{"formula": "NpCuPO", "sg": "P4/nmm", "case": "+0.8% uniaxial strain along [001]", "xc": "HSE06", "net moment [μB/atom]": 0.75}
{"formula": "Na2I3BrF2", "sg": "No. 107", "xc": "r2SCAN", "volume [Å³/atom]": 29.0}
{"formula": "Na2ZnGeTe4", "sg": "No. 82", "xc": "PET-OMat-S (machine-learned potential)", "bulk modulus [GPa]": 20}
{"formula": "Ga4BN4As", "sg": "R3m", "case": "at 1 GPa", "xc": "r²SCAN+rVV10", "change in volume [%]": -1.181}
{"formula": "Ti3MnPd4", "sg": "P4/mmm", "case": "-1.6% biaxial strain in the (001) plane", "xc": "PBEsol", "volume [Å³/atom]": 14.3}
{"formula": "RbSnBi", "sg": "P63mc", "xc": "SevenNet-0 (machine-learned potential)", "bulk modulus [GPa]": 11}
{"formula": "Ti3Pt4Bi4", "sg": "No. 121", "case": "ε_biax = +2% in the (100) plane", "xc": "PBEsol", "volume [Å³/atom]": 22.8}
{"formula": "MnPdP", "sg": "Pmmn", "case": "spins parallel", "xc": "MS-PBEl", "net moment [μB/atom]": 0.64}
{"formula": "rhombohedral LaGaO3", "sg": "R-3c", "xc": "r2SCAN", "calculated smallest direct gap [eV]": 4.553, "measured": "LaGaO3 (orthorhombic perovskite, Pnma): band gap 4.4 eV"}
{"formula": "NbMoTi6", "sg": "No. 123", "xc": "PBEsol", "lowest optical phonon at the zone centre (negative if imaginary) [cm⁻¹]": -48.15}
{"formula": "C10H10Br2O2", "sg": "No. 9", "xc": "HSE06+D3", "lattice constant a [Å]": 5.387, "lattice constant b [Å]": 18.06, "lattice constant c [Å]": 11.39, "density [g/cm³]": 1.968, "mean distance to the nearest neighbour [Å]": 1.218, "β of the conventional cell [°]": 101.2, "measured": "a = 5.451, b = 18.595, c = 11.426 Å (single crystal, 295 K, single-crystal diffraction, on the paper's own axes)"}
{"formula": "GaAl3P2As2", "sg": "No. 38", "case": "ε_biax = -2.4% in the (010) plane", "xc": "HSE06", "longest distance from Ga to its first shell of neighbours [Å]": 2.431, "strain normal to the (010) plane [%]": 1.555}
{"formula": "Ti4N5", "sg": "No. 87", "case": "shear strain of +5.4% between the [110] and [001] directions", "xc": "MVS", "density of states within about 0.2 eV of the Fermi level [states/eV per atom]": 0.232}
{"formula": "Zr3TiO8", "sg": "No. 121", "case": "ε_biax = +1.6% in the (001) plane", "xc": "optB88-vdW", "calculated band gap [eV]": 3.40}
{"formula": "CaSn3Zn2O6", "sg": "No. 35", "xc": "r²SCAN+D3(BJ)", "density [g/cm³]": 5.022, "mean distance to the nearest neighbour [Å]": 2.070, "lattice constant a [Å]": 5.466, "lattice constant b [Å]": 16.50, "lattice constant c [Å]": 4.569, "mean distance from the Ca site to its 4 nearest neighbours [Å]": 2.274}
{"formula": "GdNiO2", "sg": "R-3m", "xc": "PBEsol", "density of states within about 0.2 eV of the Fermi level [states/eV per atom]": 1.260, "mean Fermi velocity [10⁵ m/s]": 1.061, "spin polarisation near the Fermi level [%]": 100, "largest spin moment on one atom [μB]": 6.741}
{"formula": "Ti2Ag5", "sg": "I4/mmm", "xc": "PET-OMat-S (machine-learned potential)", "lowest optical phonon at the zone centre (negative if imaginary) [cm⁻¹]": 52.16}
{"formula": "Bi2WO6", "sg": "Aea2", "case": "-4.5% biaxial strain in the (001) plane, other dimensions held", "xc": "HSE06", "remark": "doubtful", "hole mass (harmonic mean over directions) [m_e]": 1.626}
{"formula": "Ba2CdSe2F2", "sg": "P-4m2", "case": "+3.6% shear strain between [100] and [001]", "xc": "PBEsol", "hole mass (harmonic mean over directions) [m_e]": 0.769, "median energy of the optical transitions [eV]": 5.441, "energy relative to the unstrained cell [meV/atom]": 3.094, "shear stress [GPa]": 1.132}
{"formula": "IrPdGe", "sg": "No. 129", "case": "ε_biax = +2% in the (100) plane", "xc": "LDA", "density of states within about 0.2 eV of the Fermi level [states/eV per atom]": 0.645}
{"formula": "Fe2InGa3Se8", "sg": "No. 5", "case": "antiferromagnetic order between adjacent (001) planes", "xc": "r2SCAN", "calculated band gap [eV]": 0.41}
{"formula": "Pt4GeTe5", "sg": "No. 166", "case": "ε_biax = -2.4% in the (11-20) plane", "xc": "HISS", "density of states within about 0.2 eV of the Fermi level [states/eV per atom]": 0.388}
{"formula": "KMgBiF6", "sg": "No. 149", "case": "under 3 GPa pressure", "xc": "HSE06", "calculated band gap [eV]": 5.73}
{"formula": "RbFeO6I", "sg": "No. 149", "case": "under 10 GPa pressure", "xc": "HLE17", "largest spin moment on one atom [μB]": 1.919}